Computed values

With r2SCAN+rVV10, we obtain for Li2MgCdBi2 (P-4m2) an electron band mass of 0.03 m_e.

Calculations on RbTe2O6 (Fd-3m) with HSE06 yield a calculated band-gap energy of 0.00 eV.

Calculations on Cs2Mo3O(PO4)(P2O7)2 (P2_1/m) with HSE06 yield a calculated smallest direct gap of 1.24 eV.

With r²SCAN, we obtain for Li4RhH6 (R-3c) a Bader partial charge averaged over Li sites of 0.88 e, a Bader partial charge averaged over Rh sites of -0.26 e and a Bader partial charge averaged over H sites of -0.54 e.

Calculations on Mn4(PO4)3 (P-1) with r2SCAN+U shifted to the HSE06 gap yield a refractive index n for 589 nm light polarised at 12° to the c axis of 1.84, a principal refractive index at 589 nm (44° from b) of 1.73 and a refractive index at 589 nm for light polarized at 45° to a of 2.43.

Calculations on Zr3Ru4Al (Pmmm) with r²SCAN yield a partial DOS of Zr 4d states at EF per eV and Zr atom of 0.19, a partial DOS of Ru 4d states at EF per eV and Ru atom of 0.22 and a partial DOS of Al 3p states at EF per eV and Al atom of 0.21.

Calculations on MnIr6Al5 (Cmmm) with r²SCAN yield an elastic stiffness constant C44 of 146 GPa, an elastic stiffness constant C55 of 146 GPa and an elastic stiffness constant C66 of 115 GPa.

Calculations on C14H17BrN2 (P21) with r2SCAN+rVV10 yield a m*_DOS (electrons) of 3.2 m_e, an effective density of states in the conduction band at room temperature of 1.4e+20 cm⁻³, an energy of the next conduction band above the lowest one of 0.13 eV, a mh of 6.6 m_e, a hole density-of-states effective mass of 6.6 m_e and a valence-band effective DOS at room temperature of 4.2e+20 cm⁻³.

With r²SCAN, we obtain for Cs3Ag2YF9 (P-3m1) an EFG Vzz (Ag) of -0.35 ×10²¹ V/m², a ηQ(Ag) of 0.00 and an EFG Vzz (Y) of -0.03 ×10²¹ V/m².

With r²SCAN, we obtain for MnZn2 (P-62m) an average QTAIM atomic volume of Mn of 13.3 Å^3 and an average QTAIM atomic volume of Zn of 14.6 Å^3.

With r2SCAN+U+rVV10, we obtain for NaMn3I8 (R-3m) an EFG Vzz (Na) of 0.03 ×10²¹ V/m², an EFG Vzz (Mn) of 0.93 ×10²¹ V/m², a ηQ(Mn) of 0.62, an abs(CQ) for Mn of 7.45 MHz and a highest zero-field quadrupole resonance frequency of the Mn nuclei of 2.10 MHz.

Calculations on V12Ga3P (Pmmm) with r²SCAN yield a volume of 13.3 Å^3/atom.

Calculations on C6H8N2NiO4S (Cmcm) with r2SCAN+rVV10 shifted to the HSE06 gap yield a refractive index along the a axis at 589 nm of 1.88, a refractive index for 589 nm light polarised parallel to the b-axis of 1.73 and a refractive index at 589 nm for light polarized along c of 1.99.

Calculations on SrCa5Sb4 (C2/m) with r2SCAN+rVV10 yield a pressure derivative of the band gap of -208 meV/GPa, a calculated bandgap volume deformation potential αV of 5.46 eV, a calculated V(∂Eg^dir/∂V) of 3.62 eV and a bulk modulus of 26.2 GPa.

With r2SCAN+U, we obtain for MnSnTeO6 (P321) a formation energy relative to the convex hull of 0.0 meV/atom, a mass density of 6.10 g cm⁻³ and a ΔEf with SOC of -1.682 eV per atom.

Calculations on Cs2RbLaF6 (P2_1/c) with r²SCAN yield a shear modulus G of 9.2 GPa, an E-modulus of 24.8 GPa, a Poisson ratio of 0.35, a mass density of 4.18 g cm⁻³, a bulk modulus of 28.3 GPa and a universal elastic anisotropy index of 0.48.

Calculations on C13H13NO3 (P-1) with r2SCAN+rVV10 yield a formation energy relative to the convex hull of 172 meV/atom, an E_coh of 5.04 eV per atom and a mass density of 1.46 g cm⁻³.

Calculations on CuSbSe (Pnma) with r²SCAN yield a per-atom electron population of the occupied Se(4p) states of 4.7 and a band center ε_4p − EF of occupied Se states of -4.13 eV.

Calculations on MgGaRhO4 (Imma) with r²SCAN yield a m*_DOS (electrons) of 0.55 m_e, an effective density of states in the conduction band at room temperature of 1e+19 cm⁻³, an energy of the next conduction band above the lowest one of 0.73 eV, a mh of 1.9 m_e, a hole density-of-states effective mass of 1.9 m_e and a valence-band effective DOS at room temperature of 6.5e+19 cm⁻³.

Calculations on recoil-free γ-ray resonance absorption by iridium-193 in Mn2Rh3Ir3 (Pmmm) with r²SCAN yield a site-averaged isomer shift δIS (rel. to Ir metal) of 0.69 mm/s.

With r²SCAN, we obtain for Pb2B2O5 (P1) an elastic stiffness constant C44 of 43.6 GPa, an elastic stiffness constant C55 of 34.5 GPa, an elastic stiffness constant C66 of 19.6 GPa, an elastic stiffness constant C14 of -0.1 GPa, an elastic stiffness constant C15 of -4.3 GPa and an elastic stiffness constant C16 of -4.3 GPa.

With r²SCAN, we obtain for SrNi2Cu (R3m) a ħω_p (intraband, unscreened) of 4.59 eV, a minimum Drude plasma frequency over polarization directions of 2.88 eV, a lowest bulk plasmon energy of 7.04 eV, a plasmonic quality factor −ε1/ε2 at 633 nm of 0.17, an αs (opaque sample) of 45 % and a visible transmittance T_vis at a film thickness of 10 nm of 31 %.

As measured, Pd3P2S8 (P-3m1) has a bulk modulus of 17 GPa (powder, synchrotron XRD in a diamond anvil cell). With r2SCAN+rVV10, we obtain for Pd3P2S8 (P-3m1) a compression modulus of 19 GPa.

Calculations on Pt2MnSi (Cmcm) with r²SCAN yield a volume of 14.9 Å^3/atom.

With r²SCAN, we obtain for Sr2MgIr2 (Immm) an absorptive part ε2 of the interband dielectric function averaged from 800 to 2500 nm of 17.

Calculations on Y5In3 (P6_3/mcm) with r²SCAN yield an ε1 at 633 nm of -4.7 and an imaginary dielectric function ε2(633 nm) of 18.

With r²SCAN, we obtain for Sr2MgAu4Ga3 (P-4m2) a C_abs/V of a small sphere in water (400–700 nm) of 25 μm²/μm³ and a C_abs/V of a small sphere in water (700–1350 nm) of 5.0 μm²/μm³.

With r²SCAN, we obtain for La2Ni4AlGe3 (P-4m2) a calculated band-gap energy of 0.00 eV.

With r²SCAN, we obtain for LiYPb2 (P4/mmm) a spectral width of the hyperbolic regime of 0.00 eV and an absorptive part ε2 of the interband dielectric function averaged from 800 to 2500 nm of 40.

Calculations on C15H17N3O (P-1) with r2SCAN+rVV10 yield a calculated smallest direct gap of 3.37 eV.

With r²SCAN, we obtain for RhIrIn2 (Pmmm) a partial DOS of Rh 4d states at EF per eV and Rh atom of 0.36, a partial DOS of Ir 5d states at EF per eV and Ir atom of 0.42, a partial DOS of In 5s states at EF per eV and In atom of 0.019 and a partial DOS of In 5p states at EF per eV and In atom of 0.12.

Calculations on InGa3Sn2 (Cmmm) with r²SCAN yield a distance between the nearest gallium and tin atoms of 3.10 Å and a distance between the nearest indium and gallium atoms of 3.10 Å.